DFT results

| crystal | space group | system | method | remark | result | lab value |
|---|---|---|---|---|---|---|
| Y<sub>4</sub>BiTe<sub>3</sub> | I4/mmm, no. 139 | - | r2SCAN+D4 | - | K<sub>0</sub> 66 GPa | - |
| CaPd<sub>6</sub>Sn<sub>4</sub> | R-3m, no. 166 | - | r2SCAN+rVV10 | - | D<sub>calc</sub> 9.49 g cm⁻³; energy relative to the most stable decomposition products 79 meV atom⁻¹; cohesion energy 4.45 eV atom⁻¹; Fermi-level density of states 0.53 per eV per atom | - |
| NdTiGe | P4/nmm, no. 129 | - | r2SCAN | - | mean atomic volume 22.7 Å3/atom | volume = 22.06 Å³/atom (diffraction) |
| Pt2Te3 | R-3m | - | a sum over the Fermi surface (r2SCAN on LDA's structure, without spin-orbit coupling) | - | direction-averaged plasma frequency 3.92 eV; ω<sub>p</sub>,min over all directions 2.59 eV; highest Drude plasma frequency along any direction 4.44 eV; a-axis plasma frequency 4.44 eV; plasma energy along the b direction 4.44 eV; plasma frequency for light polarized along c 2.59 eV | - |
| Ca2NiPd2 | Immm | (112) surface, no spin | r2SCAN | - | E<sub>vac</sub> − E<sub>F</sub> 3.41 eV | - |
| KC<sub>2</sub>O<sub>2</sub>N<sub>5</sub> | P-1, no. 2 | - | r2SCAN | - | mean atomic volume 13.0 Å3/atom | volume = 12.72 Å³/atom (100 K, diffraction) |
| Mg2ZnAs2 | P3m1 | - | ensemble Monte Carlo (on r2SCAN's valleys corrected by HSE06) | with couplings borrowed from higher states | relative decrease in electron velocity between the peak-velocity field and twice that field 22 %; maximum electron drift velocity 1.05 10⁷ cm/s; field required for 90% of maximum electron velocity 51 kV/cm; μ<sub>e</sub> along the field (Monte Carlo) 260 cm² V⁻¹ s⁻¹; electric field at peak electron drift velocity 75 kV/cm; ensemble-averaged electron energy at a field strength of 100 kV/cm 0.312 eV | - |
| KAg<sub>3</sub>S<sub>2</sub> | Fd-3m, no. 227 | - | HSE06 | - | theoretical band-gap energy 2.37 eV | - |
| KBe<sub>4</sub>P<sub>3</sub> | P4/mmm, no. 123 | - | HSE06 | - | theoretical band-gap energy 1.33 eV | - |
| Pd<sub>2</sub>RhTe<sub>2</sub> | Ibam, no. 72 | - | r2SCAN+rVV10 | - | magnetization M 0.00 Bohr magnetons per atom | - |
| CaCd<sub>3</sub>O<sub>4</sub> | Cmmm, no. 65 | - | r2SCANh | - | mean atomic volume 13.1 Å3/atom | - |
| Ca3In2O6 | Pmc21 | - | HSE06 | - | theoretical smallest valence-to-conduction band separation at the same k-point 3.81 eV | - |
| NiAsO<sub>3</sub> | P1, no. 1 | - | r2SCAN | - | shear modulus 49 GPa; E 126 GPa | - |
| Ba<sub>3</sub>IrO<sub>7</sub> | P4/mbm, no. 127 | (2 0 1) surface plane | r2SCAN | - | E<sub>vac</sub> − E<sub>F</sub> 5.06 eV | - |
| B2 cadmium oxide | - | - | r2SCAN | - | magnetization M 0.00 Bohr magnetons per atom | - |
| BaSb2O(BO3)2 | Pnma | - | r2SCAN, of the electrons alone, at long wavelengths | - | optical anisotropy Δn 0.140; refractive index n 1.850 | - |
| ordered GaSb<sub>0.75</sub>As<sub>0.25</sub> | P-43m, no. 215 | - | phonons at Γ and the response to a field (r2SCAN+rVV10) | - | AMSET input static dielectric constant ε<sub>0</sub> 16.4; effective PO phonon energy ħω_PO 29 meV | - |
| Fe<sub>8</sub>Co<sub>2</sub>Si | C2/m, no. 12 | (1 1 3) surface plane | r2SCAN | - | E<sub>vac</sub> − E<sub>F</sub> 4.85 eV | - |
| Cu<sub>2</sub>CdSnSeS<sub>3</sub> | Cm, no. 8 | - | HSE06 | - | theoretical smallest valence-to-conduction band separation at the same k-point 0.97 eV | - |
| MgHgCd2S4 | I-42m | - | HSE06 | - | theoretical band-gap energy 2.17 eV | - |
| Li<sub>3</sub>CdIn | R3m, no. 160 | - | PBEsol | - | shear modulus 20 GPa; E 51 GPa | - |
| TiO(SO4) | Pnma | - | HSE06 | - | magnetization M 0.00 Bohr magnetons per atom | - |
| NaBiO<sub>3</sub> (sodium bismuthate) | Pnma, no. 62 | - | DD-r2SCANH with spin-orbit coupling | - | theoretical band-gap energy 1.89 eV | NaBiO3 (R-3): band gap = 2.6 eV |
| Pd<sub>13</sub>Ge<sub>2</sub> | P-1, no. 2 | pair: Ge Pd | a learned potential | - | lowest two-atom swap energy from a machine-learned potential (MLIP-relaxed cells, no DFT relaxation) 0.24 eV; machine-learned potential energy difference, lowest competing ordering minus the given structure, in cells relaxed by that potential and not by DFT (smallest cells, or any size if clearly below that structure) -4 meV atom⁻¹ | - |
| Sc3PtSi3 | Pnma | - | Meep, on r2SCAN | - | WGP ER (λ = 248 nm) 33.3 dB; optical transmission through the wire-grid polarizer (WGP) at 248 nm 45 % | - |
| NaLi2Pb3 | P6/mmm | - | r2SCAN | - | magnetization M 0.00 Bohr magnetons per atom | - |
| ordered Mg<sub>0.2</sub>Hg<sub>0.8</sub>S | I-4m2, no. 119 | - | HSE06 | - | largest principal value of the lattice thermal conductivity tensor at 300 K (HSE06, phonon BTE) 1.85 W m⁻¹ K⁻¹ | - |
| Zr3SiO8 | P-43m | - | DD-r2SCANH with spin-orbit coupling | - | offset of the lowest direct gap above the band gap computed with DD-r²SCANH 0.04 eV | - |
| BaPd<sub>2</sub>S<sub>4</sub> | P2<sub>1</sub>/m, no. 11 | - | r2SCAN+rVV10 | - | theoretical band-gap energy 1.04 eV | - |
| spinel cobalt rhodite | - | - | r2SCAN | - | mean atomic volume 11.0 Å3/atom | - |
| YGG (yttrium gallium garnet) | - | - | r2SCANh | - | mean atomic volume 11.5 Å3/atom | volume = 11.55 Å³/atom (diffraction) |
| In<sub>3</sub>O<sub>3</sub>(BO<sub>3</sub>) | Cm, no. 8 | - | r2SCAN | - | D<sub>calc</sub> 6.20 g cm⁻³; energy relative to the most stable decomposition products 111 meV atom⁻¹; cohesion energy 5.00 eV atom⁻¹ | - |